DFT results

- CuLaSn (space group P63/mmc, #194): PET-OMat-S (machine-learned potential) atomic volume 25.1 Å³/atom
- GeNiPdSi (space group Pm, #6): DFT (PBEsol) atomic volume 13.9 Å³/atom
- B4AsPN2 (space group P-42m): DFT (PBEsol) modulus of rigidity (Hill average) 194.2 GPa, VRH-averaged elastic modulus E 449.6 GPa, c11 413.6 GPa, c12 108.4 GPa, c13 113.4 GPa, c33 474.4 GPa
- rock salt ClCs, at 4 GPa: PBE+D3(BJ) (remark: without LO-TO splitting) highest optical phonon frequency at Γ 145 cm^-1; vs observed: ClCs (Pm-3m): highest zone-centre phonon = 101 cm⁻¹ (film, far-infrared transmission)
- HfSi4Ti (space group F222, #22): PET-OMAD-S (machine-learned potential) enthalpy of formation -0.61 eV/atom
- MgO2Zn (space group P3m1, #156), +1% biaxial strain in the (0001) plane: DFT (PBE) m_e* 0.26 mₑ
- Y2Sc3N5 (space group C2/m), +3% uniaxial strain along [100], other dimensions held: DFT (PBEsol) E(ε) − E(0) 12.27 meV atom⁻¹, uniaxial tensile stress (negative in compression) 10.79 GPa
- Pb2SSe (space group R-3m), at 3 GPa: DFT (PBE) atomic volume 27.0 Å³/atom
- B1 CTi, +1.5% biaxial strain in the (001) plane, other dimensions held: DFT (PBEsol) lowest q = 0 optical phonon frequency ν_opt (minus sign if imaginary) 498.9 cm^-1
- La3InC (space group Pm-3m): DFT (PBE) atomic volume 29.2 Å³/atom
- PbSe2Zn (space group P3m1, #156): rev-vdW-DF2 a 4.029 angstrom, c-axis lattice parameter 14.97 angstrom, density ρ 6.793 g/cm3, avg. NN distance r_NN 2.633 angstrom
- CoNi3Pt4Si8 (space group Pm, #6): WC density of electronic states g(E) within roughly 0.4 eV on either side of the Fermi level 0.274 states/eV per atom
- Al4Ni3Pt (space group R3, #146), at 1.5 GPa: DFT (PBEsol) a 6.564 angstrom, c-axis lattice parameter 8.083 angstrom, density ρ 7.912 g/cm3, avg. NN distance r_NN 2.416 angstrom, shortest Pt–neighbor distance in the first coordination shell 2.480 angstrom, d_max from Pt to its first coordination shell 2.873 angstrom
- zinc-blende SiGe (space group F-43m): GFN1-xTB (tight binding) incompressibility 76 GPa
- Ce3Hg (space group I4/mmm, #139): DFT (PBEsol) a 4.590 angstrom, c-axis lattice parameter 9.405 angstrom, density ρ 10.41 g/cm3, avg. NN distance r_NN 3.246 angstrom
- MnAs (space group P63/mmc): DFT (PBEsol) density of electronic states g(E) within roughly 0.2 eV on either side of the Fermi level 0.704 states/eV per atom, mean Fermi speed 3.393 10⁵ m/s, spin polarisation of the electronic states near the Fermi level -15.19 %, maximum local spin moment 2.502 μ_B; vs observed: ordered moment = 3.4 μB (NiAs type, for Mn)
- GaSb11 (space group Cm, #8): DFT-LDA calculated E_gap 0.00 eV
- rock salt SeSr (space group Fm-3m, #225), at 4 GPa: DFT (r2SCAN) a 6.121 angstrom, density ρ 4.825 g/cm3, avg. NN distance r_NN 3.061 angstrom, shortest Se–neighbor distance in the first coordination shell 3.061 angstrom, d_max from Se to its first coordination shell 3.061 angstrom, volume change -7.289 %; vs observed: SeSr (NaCl type, Fm-3m) at ambient pressure: density = 4.53 g/cm³ (calculated (X-ray) density); SeSr (cF8, Fm-3m) at ambient pressure: a = 6.23 Å
- B2HfTi (space group Pmc21, #26), +2% uniaxial strain along [100]: DFT-LDA density of electronic states g(E) within roughly 0.2 eV on either side of the Fermi level 0.514 states/eV per atom
- B2NP (space group P-4m2, #115), -0.8% biaxial strain in the (001) plane: DFT (r2SCAN) lowest q = 0 optical phonon frequency ν_opt (minus sign if imaginary) 430.3 cm^-1
- GeSi3Ti3V (space group Pm, #6): PET-OMat-S (machine-learned potential) lowest q = 0 optical phonon frequency ν_opt (minus sign if imaginary) 139.5 cm^-1
- CdI2-type PdTe2: rev-vdW-DF2 atomic volume 24.7 Å³/atom; vs observed: volume = 23.90 Å³/atom (113 K, diffraction)
- MoS4Se4W3 (space group Cm, #8), +0.8% biaxial strain in the (100) plane: SevenNet-l3i5+D3(BJ) (machine-learned potential) E(ε) − E(0) 1.614 meV atom⁻¹, mean in-plane normal stress in the tension-positive convention 1.738 GPa
- Mn2Pt3Ni3 (space group Pmmm): DFT (PBEsol) density of electronic states g(E) within roughly 0.2 eV on either side of the Fermi level 0.954 states/eV per atom, spin polarisation of the electronic states near the Fermi level 16.47 %, maximum local spin moment 3.310 μ_B
- KLiSe (space group P4/nmm), +0.8% uniaxial strain along [100]: r2SCAN+D3(BJ) lowest q = 0 optical phonon frequency ν_opt (minus sign if imaginary) 93.84 cm^-1, average high-frequency dielectric constant 3.724, zero-frequency electronic refractive index (directional average) 1.930
- MgO3Ti (space group C2/m, #12), +3% biaxial strain in the (001) plane: rSCAN m_e* 4.63 mₑ
- MoSSe (space group P63mc, #186), -0.8% uniaxial strain along [1-100]: PET-OMat-S+D3(BJ) (machine-learned potential) lowest q = 0 optical phonon frequency ν_opt (minus sign if imaginary) 26.99 cm^-1
- CSi7 (space group P-43m, #215): GFN1-xTB (tight binding) atomic volume 18.9 Å³/atom
- GaAlN2 (space group P3m1), -3% biaxial strain in the (0001) plane: DFT (PBEsol) out-of-plane strain normal to (0001) 1.510 %
- CaZn5 (space group F-43m): DFT (PBE) density ρ 5.679 g/cm3, avg. NN distance r_NN 2.820 angstrom, a 7.543 angstrom, average first-shell bond length around the Zn site 2.865 angstrom
- Ga8SSe5Te2 (space group P3m1, #156), -1.5% uniaxial strain along [11-20]: HSE06@PBE calculated E_gap 0.92 eV
- C2TaV (space group R-3m, #166), +1% biaxial strain in the (10-10) plane: PET-OMAD-S (machine-learned potential) E(ε) − E(0) 3.160 meV atom⁻¹, mean in-plane normal stress in the tension-positive convention 5.200 GPa